DFT results

B2 LiPd by MACE-MPA-0 (machine-learned potential) -> bulk modulus 61 GPa
Bi2F8KRb (space group P2/m, monoclinic) by GGA-PBEsol -> bulk modulus 47 GPa
GeO8Si3 (space group C2/m, monoclinic) by GGA-PBEsol -> bulk modulus 276 GPa
Hf3N2Zr (space group Amm2, orthorhombic) by PET-OMAD-S (machine-learned potential) -> bulk modulus 182 GPa
NiCoPd (space group P3m1) by SevenNet-0 (machine-learned potential) -> bulk modulus 202 GPa
GeBiSbTe4 (space group R-3m) by rVV10 -> bulk modulus 36 GPa
I5Mg4P (space group P-62m, hexagonal) by PET-OMAD-S (machine-learned potential) -> bulk modulus 24 GPa
W4Pt3 (space group I4mm) by EAM (force field) (remark: doubtful: it relaxed to a cell whose proportions differ from the given one's by over 8%) -> bulk modulus 161 GPa
As (space group Im-3m) by r²SCAN -> bulk modulus 89 GPa [experiment: As (R-3m): bulk modulus 41.2 GPa (single crystal, single-crystal X-ray diffraction in helium at room temperature)]
strontium zirconium oxide (SrZrO3) (space group Pm-3m, cubic), under 12 GPa by SevenNet-l3i5 (machine-learned potential) -> bulk modulus 200 GPa [experiment: SrZrO3 (Pnma) at ambient pressure: bulk modulus 157 GPa (powder, quoted from McKnight et al. and Knight and Bull)]
HgZnS2 (space group P3m1) by SevenNet-l3i5+D3(BJ) (machine-learned potential) -> bulk modulus 63 GPa
BaTaO3 (space group Pm-3m) by optB88-vdW -> bulk modulus 183 GPa